According to DFT (r2SCAN), a two-dimensional (2D) nanosheet of AlGa$_2$N$_3$ (Fmm2) (3-layer) has a CBM depth below vacuum of 3.15 eV.
At the SevenNet-l3i5 (machine-learned potential) level, the (010) facet of ordered Si$_{0.5}$Ge$_{0.5}$ (Pmm2) (21.8 Å layer with hydrogen surface passivation) shows a γ (relative to bulk and molecular H$_2$) of 0.295 J m⁻².
According to WC, Cd$_2$PbHg$_3$S$_3$Se$_3$ (P31m) (remark: doubtful) has a hole effective mass (harmonic mean over directions) of 0.228 m_0.
At the DFT (PBEsol) level, Al5InP3As3 (Cm) shows a softest optical mode frequency at q = 0 (negative if unstable) of 71.14 cm⁻¹.
At the DFT-LDA level, Mg$_2$ZnO$_3$ (P2$_1$/m) shows a ΔE$_f$ of -2.63 eV atom⁻¹.
At the DFT (PBEsol) level, the (11$\bar{2}$0) facet of ordered InP$_{0.5}$As$_{0.5}$ (R3m) (t$_{film}$ = 6.3 Å) shows a specific surface energy of 0.64 J m⁻².
At the SevenNet-l3i5 (machine-learned potential) level, Rh$_3$Al (P6$_3$/mmc) shows a V/N of 14.1 Å³/atom.
At the DFT-LDA level, IrRuSe$_4$ (P2$_1$/c) (remark: doubtful: it includes the strain energy of another functional's geometry) shows a RuSe$_2$–IrSe$_2$ mixing energy (Pa$\bar{3}$ endmembers as reference) of -4.604 meV atom⁻¹.
In the lab, LiI (P63mc) shows an optical gap of 6.12 eV (film, exciton spectrum). At the hybrid DFT (HSE06) level, the (10$\bar{1}$0) facet of hexagonal lithium iodide (t$_{film}$ = 15.8 Å) shows a computed band gap of 5.35 eV.
At the MACE-MPA-0 (machine-learned potential) level, In$_2$GaAlO$_6$ (Cm) shows a G$_{Hill}$ of 58.90 GPa, a Young's modulus E in the Hill approximation of 153.8 GPa, a largest normal-mode wavenumber at the simulation cell's Brillouin-zone center of 722.9 cm⁻¹, a Ga$_3$AlO$_6$–In$_3$AlO$_6$ mixing energy (Cm endmembers as reference) of -60.37 meV atom⁻¹, a Poisson's ratio from the Hill-averaged bulk and shear moduli of 0.305 and a polycrystalline longitudinal sound velocity of 6.127 km/s.
According to DFT (PBEsol), the (10$\bar{1}$0) facet of CoAg (R$\bar{3}$m) (t$_{film}$ = 6.2 Å) has a work function φ of 4.67 eV.
According to PBE0@PBE, a sheet of Hf2SSe3 (Pm) (2 layers) has an IP of 6.46 eV.